Simulation summary

Calculations on Ti17Ta3PtAu11C16 (space group Cm) with DFT-r2SCAN yield a ρ of 10.57 g/cm3, a ΔE vs. competing phases of 31 meV/atom, a cohesive energy per atom of 6.36 eV atom⁻¹ and a total DOS at the Fermi energy of 0.37 per eV per atom.
With r²SCAN+rVV10, we obtain for monoclinic BiZnO2Cl (space group No. 11) a modulus of rigidity (G) of 22 GPa and a modulus of elasticity of 56 GPa.
Calculations on a tetragonal Tl4TiO4(101) slab (space group No. 82) with r²SCAN+rVV10 yield a surface energy γ of 0.3 J m⁻².
Calculations on the (100) surface of Fe2Co6Al17Ge3 (space group Amm2) with DFT-r2SCAN (remark: on the second side of (100), O next to Al, H to Al and Co) yield an Ea(H2O* dissociation, r2SCAN) of 0.20 eV and a r²SCAN transition state energy for dissociative chemisorption of H2O of -0.56 eV.
With DFT-HSE06, we obtain for Ca2Zn2ThSi3O12 (space group I41/acd) a calculated Eg (direct) of 5.28 eV.
Calculations on hexagonal ordered Fe3Ge0.5Si0.5 (space group No. 187) with DFT-r2SCAN yield a ρ of 7.61 g/cm3, a cohesive energy per atom of 4.66 eV atom⁻¹ and a total DOS at the Fermi energy of 0.573 per eV per atom.
With DFT-r2SCAN, we obtain for orthorhombic BaLaYSiO3N2 (space group No. 69) a ρ of 6.10 g/cm3 and a cohesive energy per atom of 6.26 eV atom⁻¹.
With r²SCAN+U, we obtain for CuMg8Ni15O24 (space group Cmm2) (remark: the magnetic order is undecided) a max. atomic moment of 1.67 Bohr magnetons and a Js of 0.03 T.
With DFT-r2SCAN, we obtain for tetragonal Y9N11 (space group No. 123) a formation energy from the elements of -1.7 eV atom⁻¹.
With r²SCAN+rVV10, we obtain for monoclinic YZrGe2 (space group No. 11) a ρ of 6.60 g/cm3, a ΔE vs. competing phases of 18 meV/atom, a cohesive energy per atom of 5.55 eV atom⁻¹ and a total DOS at the Fermi energy of 0.34 per eV per atom.
With DFT-r2SCAN, we obtain for trigonal bismuth uranate (space group No. 164) a ρ of 9.99 g/cm3, a ΔE vs. competing phases of 22 meV/atom and a cohesive energy per atom of 5.21 eV atom⁻¹.
In the lab, Sr2MgSi2O7 (P-421m) shows an optical gap of 7.0 eV (roughly, between 10 K and room temperature, from the excitation spectra of Eu²⁺). Calculations on melilite-type distrontium magnesium disilicate with DFT-HSE06 yield a calculated electronic band gap of 6.4 eV.
With HSE06 with spin-orbit coupling, we obtain for rhombohedral BeAl2C2 (space group No. 160) a difference between the direct and fundamental band gaps (HSE06+SOC) of 0.84 eV and a HSE06 band gap reduction due to spin-orbit coupling of 0.00 eV.
With DFT-HSE06, we obtain for monoclinic Sr4Co3O10 (space group No. 14) a calculated Eg (direct) of 2.50 eV.
Calculations on cubic Ti3VPt4Si4 (space group No. 215) with DFT-r2SCAN yield a mean atomic volume of 17 Å³ per atom.
Calculations on rhombohedral Sc2SiTe (space group No. 166) with DFT-PBEsol yield a modulus of rigidity (G) of 41 GPa and a modulus of elasticity of 103 GPa.
Calculations on an orthorhombic NiIrSb2(010) slab (space group No. 58) (no spin) with r²SCAN+rVV10 yield a surface energy γ of 1.2 J m⁻².
Calculations on RhCuZn2Sb2 (space group I-42d) with r²SCAN+rVV10 yield a mean atomic volume of 18 Å³ per atom.
Calculations on trigonal Ti3Au4N2 (space group No. 164) with DFT-r2SCAN (remark: with spin-orbit coupling) yield a ΔE vs. competing phases of 53 meV/atom.
With HSE06, as a correction to r²SCAN+rVV10, we obtain for an orthorhombic BaCdSiSe4(110) slab (space group No. 40) (against: water) an ionisation potential at the HSE06 level of 6.23 eV and a HSE06 electron affinity of 3.18 eV.
As measured, ZnTa2O6 (Pbcn) has a static permittivity of 37.6 (ceramic, microwave frequency). With DFT-HSE06, we obtain for orthorhombic zinc tantalate (space group No. 60) a static dielectric constant κ of 39.
Calculations on BeAl15Hf7AsO40 (space group P1) with r²SCAN0 yield a ρ of 5.65 g/cm3 and a ΔE vs. competing phases of 122 meV/atom.
Calculations on an orthorhombic molybdenum hemicarbide(111) slab (space group No. 60) with DFT-r2SCAN yield an energy of oxygen adsorption with the regularized-restored SCAN (r²SCAN) functional of -1.90 eV, an energy of carbon adsorption with the regularized-restored SCAN (r²SCAN) functional of 0.73 eV and an E_ads(C) − E_ads(O) (r2SCAN) of 2.63 eV.
With DFT-r2SCAN, we obtain for cubic Dy6Ni16Al7 (space group No. 225) (remark: 4f moments left out) a FM stabilisation energy against the most favourable competing order of 9 meV per magnetic atom.
With DFT-r2SCAN, we obtain for cubic Cu6CdAl8ThO24 (space group No. 200) a ρ of 6.04 g/cm3, a ΔE vs. competing phases of 23 meV/atom and a cohesive energy per atom of 5.44 eV atom⁻¹.
Calculations on Si on Al's site in BeAl2GeN4 (space group I-4) with a hydrogen-like model (on r²SCAN's band mass) (remark: a hydrogen-like estimate) yield a HSE06 dopant donor ionization energy EC − ED of 0.07 eV and a HSE06-calculated depth ΔE of the deepest defect level from the closer of Ec and Ev of 0.07 eV.
Calculations on hexagonal Zr2BiN (space group No. 194) with DFT-r2SCAN yield a ρ of 9.24 g/cm3, a ΔE vs. competing phases of 141 meV/atom, a cohesive energy per atom of 5.69 eV atom⁻¹ and a total DOS at the Fermi energy of 0.42 per eV per atom.
Calculations on monoclinic TiGe2N4 (space group No. 11) with DFT-r2SCAN yield a ρ of 4.58 g/cm3 and a cohesive energy per atom of 5.10 eV atom⁻¹.
Calculations on Rh2TiGe (space group I4/mmm) with DFT-r2SCAN yield a net spin moment of 0.0 μB per atom.
With DFT-r2SCAN, we obtain for cubic BaRuGa3 (space group No. 221) a compression modulus of 82 GPa.
Calculations on NaMgZnBeScSe5 (space group P1) with DFT-r2SCAN yield a net spin moment of 0.0 μB per atom.
With DFT-r2SCAN, we obtain for orthorhombic Ti2Ge3As (space group No. 38) a formation energy from the elements of -0.4 eV atom⁻¹.